When VSe (Cmcm) (+3% uniaxial strain along [010]) is calculated with DFT (PBEsol), the largest spin moment on one atom is 2.026 μB, the energy relative to the unstrained cell is 2.258 meV/atom and the uniaxial stress, positive in tension is 1.481 GPa.
When ilmenite NiO3Ti (#148) is calculated with hybrid DFT (HSE06), the largest spin moment on one atom is 1.720 μB. Experiment gives NiO3Ti (R-3) an ordered moment of 2.25 μB (powder, for Ni, neutron diffraction).
We ran DFT (r2SCAN) on MnCoPd2Ni8 (P-1) (+2.4% biaxial strain in the (001) plane) and found that its largest spin moment on one atom is 3.852 μB.
When TiMnO4 (P21/c) (+2% biaxial strain in the (001) plane) is calculated with TPSS, the largest spin moment on one atom is 2.583 μB.
When trigonal Al3Ba2FeO8 (#143) is calculated with revTPSS, the largest spin moment on one atom is 3.877 μB.
We ran DFT (r2SCAN) on tetragonal MnNa2Se4Sn (#82) (ε_[001] = +2.4%, uniaxial) and found that its largest spin moment on one atom is 4.299 μB.
When rhombohedral Ba6Ni5O15 (#155) is calculated with DFT (PBEsol), the largest spin moment on one atom is 1.482 μB.
We ran PBEsol+D3(BJ) on triclinic C32H22CuN8O4S4 (#1) (at 4 gigapascals) and found that its largest spin moment on one atom is 0.307 μB.
We ran WC on rhombohedral CuF6La (#148) and found that its largest spin moment on one atom is 0.000 μB.
We ran PBE0-1/3 on BaLaNiSbO6 (Cm) (at 4 GPa) and found that its largest spin moment on one atom is 1.771 μB.
When tetragonal GaS4V2 (#141) (ε_[110] = +2%, uniaxial) is calculated with HISS, the largest spin moment on one atom is 2.466 μB.
When rhombohedral Cl6MnTi (#148) is calculated with HLE17, the largest spin moment on one atom is 4.614 μB.
We ran DFT (PBEsol) on tetragonal AmClO (#129) (ε_[110] = +2.25%, uniaxial) and found that its largest spin moment on one atom is 5.345 μB, its energy relative to the unstrained cell is 2.181 meV/atom and its uniaxial stress, positive in tension is 2.169 GPa.
We ran HSEsol on orthorhombic CrCuIn2S4 (#38) and found that its largest spin moment on one atom is 4.024 μB.
When rhombohedral CaCrF6 (#148) is calculated with r2SCAN-L, the largest spin moment on one atom is 1.843 μB.
We ran LAK on rhombohedral F6FeRb (#166) (at the lattice parameters of RbRuF6) and found that its largest spin moment on one atom is 2.637 μB.
When tetragonal Mn6N2SnZn (#123) (ε_[100] = +3%, uniaxial) is calculated with hybrid DFT (HSE06), the largest spin moment on one atom is 3.929 μB.
We ran hybrid DFT (HSE06) on Pt2Fe5Pd3 (P2/m) and found that its largest spin moment on one atom is 3.552 μB.
We ran hybrid DFT (HSE06) on trigonal F6Mn2Sr (#162) and found that its largest spin moment on one atom is 4.642 μB.
We ran M06-SX on tetragonal AlFeSe4Sr (#125) (at 3 gigapascals) and found that its largest spin moment on one atom is 3.914 μB.
We ran DFT (r2SCAN) on MgCr3VSe8 (R3m) and found that its largest spin moment on one atom is 3.074 μB.
We ran r2SCAN0 on tetragonal Cr2O6Te (#136) (magnetic ordering: ferromagnetic) and found that its largest spin moment on one atom is 2.900 μB. Experimentally, Cr2O6Te (P42/mnm) has an ordered moment of 2.45 μB (for Cr, 4.2 K).
We ran DFT (PBEsol) on tetragonal GdKO6Ru2 (#123) (at the lattice parameters of KLaRu2O6) (remark: doubtful) and found that its largest spin moment on one atom is 6.768 μB.
We ran hybrid DFT (HSE06) on cubic GaMnMo4Se8 (#216) ((111)-plane biaxial strain: -3%, cell clamped out of plane) and found that its largest spin moment on one atom is 3.401 μB.
We ran DFT (r2SCAN) on PbMn2Cl6 (P-31m) (+2% uniaxial strain along [0001]) and found that its largest spin moment on one atom is 4.526 μB, its energy relative to the unstrained cell is 0.722 meV/atom and its uniaxial stress, positive in tension is 0.499 GPa.
When alpha-O (ε_[010] = +2%, uniaxial) is calculated with PBEsol+SOC, the largest spin moment on one atom is 0.806 μB and the largest orbital moment on one atom, in size is 0.001 μB.
When orthorhombic FeLiMgO3 (#44) is calculated with LDA+U, the largest spin moment on one atom is 4.112 μB.
We ran hybrid DFT (HSE06) on rhombohedral Ag2Mn2NiO6 (#146) (at 4 gigapascals) and found that its largest spin moment on one atom is 2.975 μB.
We ran PBE0 on monoclinic Cl6KMnNa (#5) (parallel spin alignment) and found that its largest spin moment on one atom is 3.069 μB.
When K2BaMnV2O8 (P-3m1) (+2% biaxial strain in the (11-20) plane) is calculated with HSE12, the largest spin moment on one atom is 4.584 μB.
When trigonal AgFeO6Ta (#149) (at the lattice parameters of TaRuAgO6) is calculated with hybrid DFT (HSE06), the largest spin moment on one atom is 3.184 μB.
We ran hybrid DFT (HSE06) on Cr3Se4 (P-1) (+3% biaxial strain in the (001) plane) and found that its largest spin moment on one atom is 3.448 μB. When unstrained Cr3Se4 (C2/m) is measured, the ordered moment is 3 μB (for Cr, 4.2 K, Cr II site).